DFT results

DFT (PBEsol) predicts that Ba2 Bi1 O6 Zr1 [P2$_1$/c] has a D$_{calc}$ of 7.186 g/cm^3, a ⟨d$_{NN}$⟩ of 2.218 angstrom, an a-axis length of 6.062 angstrom, a b-axis lattice constant of 6.021 angstrom, a cell parameter along the c axis of 10.42 angstrom and a conventional-cell β of 125.4 deg.
hybrid DFT (HSE06) gives Ba4 Pt1 [Pm$\bar{3}$m] (ε$_{biax}$ = -0.75% in the (001) plane) a near-Fermi-level density of states (DOS, window half-width ≈ 0.2 eV) of 0.756 states/eV per atom, a strain energy of 0.683 meV per atom and a mean in-plane stress σ$_∥$ (positive = tensile) of -0.254 GPa.
HSEsol predicts that ordered Ti$_{0.25}$Zr$_{0.75}$SSe [P3m1] (uniaxial [1$\bar{1}$00] strain of -1%) has a theoretical smallest direct gap of 0.860 eV.
DFT (LDA) predicts that Cd1 Pb1 Se2 [Pmc2$_1$] (remark: doubtful: it includes the strain energy of another functional's geometry) has an E$_{form}$ of -0.37 eV/atom.
DFT (LDA) predicts that Al1 Hf3 N1 [Cmcm] (remark: doubtful: it includes the strain energy of another functional's geometry) has an E$_{form}$ of -1.13 eV/atom.
DFT (r2SCAN) predicts that La2 O6 Sr1 Ti1 [R$\bar{3}$] has a Debye temperature from elastic constants of 393.3 K.
DFT (PBEsol) predicts that Cu1 Pt1 Sc3 [P2/m] has a near-Fermi-level density of states (DOS, window half-width ≈ 0.2 eV) of 0.921 states/eV per atom.
HSEsol gives As1 Ca1 N1 Sr2 [Imma] a CBM effective mass of 0.20 m_e.
DFT (r2SCAN) predicts that Co4 Ni3 Pd2 Pt1 [P4mm] (at 15 gigapascals) has an atomic volume of 11.4 Å³ per atom.
hybrid DFT (HSE06) gives LiNCO [R-3] an E$_{form}$ of -0.23 eV/atom.
BLYP gives Hf4BC3 [Pm-3m] (+0.8% uniaxial strain along [111]) an atomic volume of 13.4 Å³ per atom.
rSCAN gives 2H-niobium disulfide (uniaxial [1$\bar{1}$00] strain of +0.75%) a theoretical E$_{gap}$ of 0.00 eV. Experiment gives unstrained NbS2 (P63/mmc) a band gap of 0 eV (a metal, no gap).
DFT (r2SCAN) gives ZrSnSe2S2 [P-4] an a-axis length of 5.943 angstrom, a cell parameter along the c axis of 10.65 angstrom, a D$_{calc}$ of 3.813 g/cm^3, a ⟨d$_{NN}$⟩ of 2.466 angstrom, a minimum distance from Se to its nearest neighbors of 2.543 angstrom and a maximum first-shell Se–neighbour separation r$_{max}$ of 2.551 angstrom.
DFT (LDA) gives O8 Sr6 Ta1 [Fm$\bar{3}$m] an atomic volume of 16.3 Å³ per atom.
DFT (PBEsol) gives Ni3AuSn2 [P63/mmc] (+1.5% biaxial strain in the (0001) plane) an atomic volume of 16.6 Å³ per atom.
evGW@r2SCAN gives K1 Sc1 Te2 [P6$_3$/mmc] a theoretical smallest direct gap of 3.328 eV.